DFT results

| Formula | Space group | Case | Method | Remark | Result | lab value |
|---|---|---|---|---|---|---|
| WLaO₄Cl | Pnma, orthorhombic | - | r2SCAN+rVV10 | - | magnetic moment 0.00 μB/atom | - |
| RaCuN | P42/mmc | - | HSE06 | - | calculated band gap 0.00 eV | - |
| monticellite (MgCaSiO₄) | - | - | r2SCAN | - | magnetic moment 0.00 μB/atom | - |
| Na₇B₃N₃Cl₇ | Pmm2, orthorhombic | - | DD-RSH-CAM | - | calculated excess of the least direct gap over the band gap by DD-RSH-CAM 0.00 eV | - |
| BiO₄N | Pcca, orthorhombic | - | r2SCAN+rVV10 | - | formation energy -0.81 eV/atom | - |
| Eu2Pd4As3 | I-4m2 | (001) surface | RPBE | - | adsorption energy of CH3 by RPBE 0.94 eV; adsorption energy of C by RPBE 3.77 eV; adsorption energy of C less that of CH3 by RPBE 2.83 eV | - |
| Mo₂AlRbO₈ | P3̄m1, trigonal | - | PBE0 | - | magnetic moment 0.00 μB/atom | - |
| Ni₄Y₃Si₄ | I4/mmm, tetragonal | - | r2SCAN | - | volume 16.4 Å³/atom | - |
| HfO2: the (−111) surface of monoclinic HfO2 with 1 N, 1 O and 2 H added, structure 43c9a4 | - | - | r2SCAN | - | energy from the start -5.37 eV | - |
| WOSe₃ | C2/c, monoclinic | (010) slab | r2SCAN+rVV10 | - | ionization potential 6.11 eV | - |
| Pb₃Pd₈Li₅ | Pm3̄m, cubic | - | r2SCAN+rVV10 | - | volume 15.4 Å³/atom | - |
| GaCuLa₂Si | Cmcm, orthorhombic | (010) slab | r2SCAN | - | surface energy 0.62 J/m2 | - |
| IrTlS₂ | R3̄m, rhombohedral | - | r2SCAN+rVV10 | - | magnetic moment 0.00 μB/atom | - |
| GaOs₂B | Amm2, orthorhombic | - | r2SCAN | - | volume 12.1 Å³/atom | - |
| YAuTe | F-43m | (110) surface | r2SCAN+rVV10 | - | surface energy 0.54 J/m2 | - |
| ZnCu₃Mg₂ | R3̄m, rhombohedral | (101̄1) slab | PET-MAD (on structures that it relaxed, not DFT) | - | barrier to splitting gaseous NH3 by a learned potential, which relaxed the structures 0.26 eV; barrier to splitting adsorbed NH3 by a learned potential, which relaxed the structures 1.13 eV | - |
| Sn₂Ni₂ZrSc | P4̄m2, tetragonal | - | r2SCAN | - | formation energy -0.69 eV/atom | - |
| Zr in Cu at 300 °C | - | - | VASP (PBE) | - | solute-vacancy binding energy 0.335 eV; solute's relaxation volume 12.9 Å³; attempt frequency 4.64 THz; log10 of the solute's D in cm²/s -14.89 | - |
| SiC: 4H-SiC with 1 Al and 2 C added, and 2 Si removed, in charge state −1, structure f22872 | - | - | r2SCAN | - | energy from the start -0.87 eV | - |
| Cr₅Ge₃ | I4/mcm, tetragonal | (100) slab | RPBE | - | adsorption energy of H by RPBE -0.34 eV; adsorption energy of N by RPBE 0.00 eV; adsorption energy of H less that of N by RPBE -0.34 eV | - |
| β-SbO₂ | C2/c, monoclinic | - | HSE06 | - | calculated least direct gap 3.57 eV | SbO2 (Pna21): band gap = 3.26 eV (powder, UV-vis absorption at room temperature) |
| Fe₂Mo₂WP₅ | P6̄m2, hexagonal | - | r2SCAN | the magnetic order is undecided | largest atomic moment 1.79 μB; magnetisation 0.00 T; size of the spin polarisation at Fermi level 0.0 %; lead of parallel spins over the best other order -2 meV per magnetic atom | - |
| ScThGe | I4/mmm, tetragonal | - | r2SCAN | - | volume 24.6 Å³/atom | - |
| SnSe, doped with 10^19.9 cm⁻³ Na, grown at 500 °C with anion share 1 | - | - | VASP (PBEsol with hybrid band edges) | - | log10 of the holes per cm³ 19.90; acceptor level 0.00163 eV; log10 of the compensating charge per cm³ 15.71; log10 of the solubility per cm³ 20.05; supersaturation -0.0575 eV | - |
| Ga₂Ni₄Sr | P4₂/mnm, tetragonal | - | r2SCAN | - | formation energy -0.25 eV/atom | - |
| PrOsGe | P4/nmm | - | r2SCAN | - | formation energy -0.50 eV/atom | - |
| Al₂Ba | Imma, orthorhombic | (011) slab | PBE | - | work function 2.37 eV | - |
| MoTcAs | Pnma | - | r2SCAN | - | volume 15.0 Å³/atom | - |
| Heusler GaCu₂Sc | Fm3̄m, cubic | (110) slab | learned potential, on a structure that it relaxed and DFT didn't | - | adsorption energy of H by a learned potential, on a structure that it relaxed and DFT didn't -0.90 eV; adsorption energy of CH3 by a learned potential, on a structure that it relaxed and DFT didn't -0.12 eV; adsorption energy of H less that of CH3 by a learned potential, on a structure that it relaxed and DFT didn't -0.78 eV | - |
| CuS | P6₃mc, hexagonal | (101̄3) slab | r2SCAN | - | surface energy 0.58 J/m2 | - |
| MoH₂ | P6₃mc, hexagonal | (0001) slab | r2SCAN+rVV10 | - | surface energy 1.55 J/m2 | - |
| Al₂SrB₂O₇ | Cmcm, orthorhombic | - | r2SCAN | - | magnetic moment 0.00 μB/atom | - |